Computed values

formula  space group  theory  result  lab value
LuNi4B  P6/mmm  DFT-r2SCAN  bulk elastic modulus 184 GPa  -
PbHgMoO5  C2/c  DFT-HSE06  calculated direct band gap 3.94 eV  -
RbInBr2  R-3m  r2SCAN+rVV10  magnetic moment per atom 0.0 μB per atom  -
LiMn2InO4  Cmmm  r2SCAN+U  atomic volume 11 Å³/atom  -
Cu2ZnO4  Fd-3m  DFT-r2SCAN  mass per unit volume 6.03 g/cc; energy relative to the most stable decomposition products -16 meV atom⁻¹; E_coh per atom 3.88 eV atom⁻¹  -
V8O9  P-1  r2SCAN+U  mass per unit volume 5.28 g/cc; energy relative to the most stable decomposition products 5 meV atom⁻¹  -
Mn3F7  P-1  r2SCAN+U  mass per unit volume 3.92 g/cc; energy relative to the most stable decomposition products 17 meV atom⁻¹  -
SrNiZn  C2/m  DFT-r2SCAN  mass per unit volume 5.45 g/cc; E_coh per atom 2.78 eV atom⁻¹; DOS(E_F) 0.61 per eV per atom  -
hexagonal Rb3Sb  P63/mmc  DFT-PBE  atomic volume 51 Å³/atom  -
Ba5Ge3  I4/mcm  DFT-r2SCAN  atomic volume 38 Å³/atom  Ba5Ge3 (P4/ncc): volume = 37.54 Å³/atom (298 K, diffraction)
TlBiFe2O5  P4/mmm  r2SCAN+rVV10  magnetic moment per atom 0.0 μB per atom  -
Mg4Bi3  P63/mmc  DFT-PBE  calculated energy band gap 0.0 eV  -
LiCa2Si  P63/mmc  DFT-r2SCAN  magnetic moment per atom 0.0 μB per atom  -
U3AsN4  P4/mmm  DFT-r2SCAN  atomic volume 15 Å³/atom  -
NdAlH6  R-3m  DFT-r2SCAN  mass per unit volume 4.00 g/cc; energy relative to the most stable decomposition products -12 meV atom⁻¹  -
Li3CrH5  P4/mbm  DFT-r2SCAN  formation energy per atom -0.3 eV atom⁻¹  -
NaMn4HO4  I-4  DFT-r2SCAN  mass per unit volume 4.08 g/cc; energy relative to the most stable decomposition products 56 meV atom⁻¹; E_coh per atom 4.31 eV atom⁻¹  -
Tl3FeCl5  Cmcm  r2SCAN+U+rVV10  magnetic moment per atom 0.0 μB per atom  -
SiS2OF6  P1  r2SCAN+D4  energy relative to the most stable decomposition products 164 meV atom⁻¹  -
ZnIn2Br4  P42/mcm  r2SCAN+rVV10  magnetic moment per atom 0.0 μB per atom  -
CuPSe  C2/c  r2SCANh  calculated energy band gap 1.1 eV  -
VMnSb  P4/nmm  DFT-r2SCAN  mass per unit volume 6.92 g/cc; energy relative to the most stable decomposition products -17 meV atom⁻¹; E_coh per atom 3.75 eV atom⁻¹; DOS(E_F) 0.28 per eV per atom  -
LuAuO2  R-3m  DFT-r2SCAN  calculated direct band gap 2.92 eV  -
BaMgTiO4  I-4  DFT-r2SCAN  mass per unit volume 3.83 g/cc; energy relative to the most stable decomposition products 144 meV atom⁻¹; E_coh per atom 5.96 eV atom⁻¹  -